| crystal | symmetry | system | functional | remark | result | expt. |
|---|---|---|---|---|---|---|
| CuSnSbSe3 | P21/m | (010) surface, 6.0 Å film | hybrid DFT (HSE06) | - | theoretical E_g (direct) 1.433 eV | - |
| ordered SnS1.5Te0.5 | C2/m | - | HSE03 | - | theoretical E_g (direct) 1.121 eV | - |
| AgMgRbTe2 | - | (100)-cut slab, t ≈ 9 Å, outermost Te atoms replaced with Se | hybrid DFT (HSE06) | - | theoretical E_g (direct) 2.027 eV | - |
| Mo2WS3Te3 | Cm | two-dimensional structure, 1-layer slab | HISS | - | theoretical E_g (direct) 1.938 eV; hole effective mass m_h* harmonically averaged over directions 2.420 m0 | - |
| perite BiPbO2Cl | - | (110) slab, 15.3 Å thin film | OFR2 | - | theoretical E_g (direct) 2.411 eV | BiPbO2Cl (Cmcm): optical gap 2.45 eV (at an unstated temperature, by diffuse reflectance, on a powder) |
| wurtzite cadmium oxide | - | (11-20) slab, 7.2 Å thin film | HSEsol | - | theoretical E_g (direct) 1.891 eV | CdO (Fm-3m): smallest direct gap 2.29 eV (polycrystal, Burstein-shifted, degenerate n-type, 0.9-1.6e20 electrons per cm3, photocurrent quantum-yield spectra) |
| ordered In0.25Ga0.75Se | P2/m | two-dimensional structure, 2-layer slab | HSE06+D3 | - | theoretical E_g (direct) 2.276 eV; hole effective mass m_h* harmonically averaged over directions 3.062 m0 | - |
| Cd4ZnSTe4 | Imm2 | (100) surface, 8.9 Å film | vdW-DF3-opt1 | doubtful: the cells may differ in a second way, such as a distortion that only some of them made, so their differences needn't come from the stated change | theoretical E_g (direct) 1.205 eV | - |